DFT results

compound; space group; case; measured; theory; remark; result
Ga3AlP2Sb2; Cm; -; -; rSCAN; -; hole effective mass (harmonic mean over directions) 0.180 m0
Ag₂YInTe₄; I4̄; 1 + 1 superlattice; -; DFT (PBE); doubtful; hole effective mass (harmonic mean over directions) 1.102 m0
PbBr2; P42/mnm; -; -; DFT (PBEsol); -; hole effective mass (harmonic mean over directions) 0.959 m0
Sc2TaNbO8; Cmmm; 2 + 2 superlattice; -; DFT (PBE); -; hole effective mass (harmonic mean over directions) 2.215 m0
ordered Hf₀.₅Zr₀.₅O₂; Pmma; 2 + 2 superlattice; -; DFT (PBEsol); doubtful; hole effective mass (harmonic mean over directions) 2.165 m0
ordered AlAs₀.₅Sb₀.₅; R3m; -; -; revTPSS; -; hole effective mass (harmonic mean over directions) 0.220 m0
Sr2ZrTiO6; P4/mmm; 2 + 2 superlattice; -; DFT (PBEsol); doubtful; hole effective mass (harmonic mean over directions) 1.351 m0
ordered Cd₀.₂₅Hg₀.₂₅Zn₀.₅Te; P3m1; 1 + 1 superlattice; -; DFT (PBEsol); doubtful: the gap is so narrow that the bands may be inverted; hole effective mass (harmonic mean over directions) 0.093 m0
MgCdSi2P4; I-4; -; -; r2SCAN meta-GGA; -; hole effective mass (harmonic mean over directions) 0.357 m0
ScBN₂; P3m1; -; -; DFT (PBE); -; hole effective mass (harmonic mean over directions) 1.006 m0
ordered Mg₀.₂₅Zn₀.₂₅Cd₀.₅O; P4̄m2; 1 + 1 superlattice; -; DFT (PBEsol); -; "hole effective mass (harmonic mean over directions) 0.289 m0; Voigt–Reuss–Hill shear modulus 27.07 GPa; VRH Young's modulus 75.43 GPa; elastic stiffness constant C11 168.9 GPa; elastic stiffness constant C12 71.02 GPa; elastic stiffness constant C13 110.0 GPa"
Mg2TeSe; P4/mmm; 1 + 1 superlattice; -; DFT (PBE); -; "hole effective mass (harmonic mean over directions) 0.304 m0; Voigt–Reuss–Hill shear modulus 34.85 GPa; VRH Young's modulus 85.62 GPa; polycrystalline Poisson's ratio ν (Hill average) 0.229; longitudinal acoustic velocity (polycrystalline average) 4.725 km s⁻¹; S-wave velocity of the polycrystalline material 2.803 km s⁻¹"
tetragonal BaO₂; I4/mmm; -; -; DFT (PBE); -; "hole effective mass (harmonic mean over directions) 3.051 m0; Voigt–Reuss–Hill shear modulus 34.75 GPa; VRH Young's modulus 88.97 GPa; elastic stiffness constant C11 126.5 GPa; elastic stiffness constant C12 55.75 GPa; elastic stiffness constant C13 35.29 GPa"
NaTaO₃; Amm2; -; -; DFT (PBEsol); doubtful; hole effective mass (harmonic mean over directions) 1.607 m0
Pb2Sn2S2TeSe; Pc; 2 + 2 superlattice; -; optB88-vdW; doubtful; hole effective mass (harmonic mean over directions) 0.163 m0
As₂FeGaO₆; R3m; -; -; DFT (PBE); "not the ground state; doubtful"; hole effective mass (harmonic mean over directions) 1.556 m0
WS₂; P6₃/mmc; -; WS2 (single layer, P63/mmc): hole mass = 0.4 m_e (monolayer, film, 110 K, ARPES); revPBE; -; hole effective mass (harmonic mean over directions) 0.624 m0
PdBrCl; P2/c; 2 + 2 superlattice; -; PBE+rVV10L; doubtful; hole effective mass (harmonic mean over directions) 2.104 m0
HfSn₃Se₄S₄; R3̄m; 2 + 2 superlattice; -; r2SCAN meta-GGA; -; hole effective mass (harmonic mean over directions) 0.437 m0
Be4IBr6Cl; Pm; 1 + 1 superlattice; -; DFT-LDA; doubtful; hole effective mass (harmonic mean over directions) 3.579 m0
ordered In₀.₅Ga₀.₂₅Al₀.₂₅As; Pmm2; -; -; DFT-LDA; doubtful: the gap is so narrow that the bands may be inverted; hole effective mass (harmonic mean over directions) 0.056 m0
ordered Al₀.₅Ga₀.₅N; P4̄m2; 2 + 2 superlattice; -; r2SCAN meta-GGA; -; hole effective mass (harmonic mean over directions) 0.563 m0
HfGeZr₂O₈; P1; 1 + 1 superlattice; -; DFT (PBE); doubtful; hole effective mass (harmonic mean over directions) 1.826 m0
Li2Zn3Te4; P-43m; -; -; DFT-LDA; -; hole effective mass (harmonic mean over directions) 0.236 m0